crystal  space group  case  measured  method  remark  result
Al1 Si2 Sr1  P-3m1  -  -  MN15-L  -  DOS within ~0.4 eV of EF 0.168 states/eV per atom
Nb1 O6 Sn1 Ta1  C2  -  -  GGA-PBEsol  -  hole effective mass mh* harmonically averaged over directions 0.975 mₑ; highest Γ-point phonon frequency of the simulation cell 890.5 cm⁻¹; mixing energy relative to Ta2SnO6 and Nb2SnO6 in the C2/c structure 0.391 meV per atom
SrMg2F6  P-31m  (11-20) surface, 5.2 Å film  -  TASK  -  E_vac − E_VBM 8.8 eV
Au2 La1 Ni1  Cmcm  (110) facet, 11.5 Å thick film  -  WC  -  DOS within ~0.2 eV of EF 0.575 states/eV per atom
As2 Cu1 Ga3 Se2  P-4m2  germanium atom occupying an arsenic lattice site, 1-in-8 replacement  -  MACE-MPA-0+D3(BJ) (machine-learned potential)  -  substitution energy E_sub 0.8 eV
ilmenite-type calcium tin oxide  -  (10-11) facet, 18.2 Å thick film  -  GGA-PBEsol  -  electron affinity χ 2.9 eV
Mo6 Ta1  R-3  -  -  r2SCAN meta-GGA  -  E_form -0.1 eV atom⁻¹
Cu1 Mg2 Ni1  Fm-3m  iridium atom occupying a copper lattice site, 1-in-8 replacement  -  GGA-PBEsol  -  DOS within ~0.4 eV of EF 0.456 states/eV per atom
Al4 Cu1 Pt1  C2/m  (001) facet, 21.1 Å thick film  -  PET-OMAD-S (machine-learned potential)  -  surface formation energy 1.8 J m⁻²
Ba2 Fe1 La1 O6  Fm-3m  neutral oxygen-site vacancy, 30-atom supercell  -  DD-RSH-CAM  not the ground state; doubtful  calculated largest energy gap near the Fermi level 0.842 eV
Mg1 O4 Zn3  Cmcm  (110) facet, 11.0 Å thick film  Mg1 O4 Zn3 (alloy, P63mc): band gap = 3.83 eV (film, optical absorption)  vdW-DF2  -  calculated smallest direct gap 1.533 eV
Mg1 O8 Sb2 Sr1 Zn1  P3  -  -  HSE06 hybrid DFT  -  average volume per atom 17 Å^3/atom
Ba1 Li2 S1 Se3 Si1  Cm  -  -  GGA-PBEsol  -  bulk elastic modulus 39 GPa
Fr2 I3 K1  P-3m1  -  -  PET-MAD-S 1.6 (machine-learned potential)  -  isotropic shear modulus μ (Hill approximation) 5.08 GPa; Young's modulus (Voigt–Reuss–Hill average) 12.94 GPa; elastic stiffness coefficient c11 14.79 GPa; elastic stiffness coefficient c12 5.11 GPa; elastic stiffness coefficient c13 7.37 GPa; elastic stiffness coefficient c33 17.02 GPa
Ge4 Y3  Cmcm  -  -  r2SCAN meta-GGA  -  E_form -0.9 eV atom⁻¹
rubidium hexafluorozirconate (Rb2ZrF6)  P-3m1  chlorine atom occupying a fluorine lattice site, 1-in-18 replacement  -  HSE06 hybrid DFT  -  substitution energy E_sub 2.3 eV
PZO (PbZrO3)  P2_1/c  neutral interstitial oxygen, relative to the pure elements, supercell of 40 atoms  -  r2SCAN+rVV10  -  ΔEf 0.7 eV
Ti2 V2 W3  R-3m  neutral vanadium-on-tungsten antisite (8-fold site), 28-atom supercell  -  r2SCAN meta-GGA  -  mean outward relaxation of the nearest neighbours around the defect -0.016 angstrom; maximum host-atom displacement 0.028 angstrom
Ca4 Pt3  R-3m  (10-11) facet, 8.3 Å thick film  -  r2SCAN+SOC  -  surface formation energy 0.9 J m⁻²
Hf1 Mg2 Zn3  P4/mmm  (110) facet, 8.9 Å thick film  -  mBEEF  -  E_vac − EF 4.0 eV
Al6 As6 Ga1 Sb1  R3m  neutral antimony-on-arsenic antisite (site 1 of 6), relative to the pure elements, supercell of 42 atoms  -  PBEsol+D3  doubtful: it includes the strain energy of another functional's geometry  ΔEf 0.6 eV
BaAl3GaO7  P63  -  -  TPSS  doubtful: it includes the strain energy of another functional's geometry  mixing energy relative to BaGa4O7 and BaAl4O7 in the P63/m structure 12.21 meV per atom
Ca2 Mn1 N4 W1  Pmn2_1  neutral calcium-on-manganese antisite, relative to the pure elements, supercell of 32 atoms  -  r2SCAN+rVV10  doubtful: it includes the strain energy of another functional's geometry  ΔEf -1.8 eV
AgInHfS3  Cmcm  (110) surface, 7.0 Å film  -  r2SCAN meta-GGA  -  surface formation energy 0.5 J m⁻²
Hf2 Pd9 Zr1  P4/mmm  neutral palladium-site vacancy (site 2 of 4), 24-atom supercell  -  HSE06 hybrid DFT  doubtful: the average over energy may be far from the value at the Fermi level itself, and can even change the other way  DOS within ~0.4 eV of EF 0.372 states/eV per atom
F4 Li1 Mn1  P2_1/c  (110) facet, 8.5 Å thick film  -  WC  -  E_vac − E_VBM 6.4 eV
Al3 Cu2 Rh1 Sc1 Zr2  Amm2  -  -  WC  doubtful: the average over energy may be far from the value at the Fermi level itself, and can even change the other way  DOS within ~0.4 eV of EF 0.795 states/eV per atom
Cl6 Fr2 Ta1  Fm-3m  (111) facet, 18.0 Å thick film  -  r2SCAN meta-GGA  -  DOS within ~0.2 eV of EF 1.368 states/eV per atom
iridium diphosphide (IrP2)  P2_1/c  (010) facet, 8.7 Å thick film  -  r2SCAN meta-GGA  -  average distance from each atom to its closest neighbor 2.235 angstrom; geometric slab thickness excluding atomic radii 7.376 angstrom; min. internuclear distance 2.195 angstrom
CaPb3  Pm-3m  neutral Ca vacancy, 32-atom cell  -  SCAN+rVV10  doubtful  DOS within ~0.4 eV of EF 0.521 states/eV per atom
Ni2 Sc2 Si1  Immm  (100) facet, 5.8 Å thick film  -  r2SCAN meta-GGA  -  DOS within ~0.2 eV of EF 0.747 states/eV per atom
O4 V2 Zn1  R3m  neutral zinc-site vacancy (4-fold site), 28-atom supercell  -  r2SCAN meta-GGA  -  total spin magnetic moment of the cell 14 μB; largest atomic spin magnetic moment 1.614 μB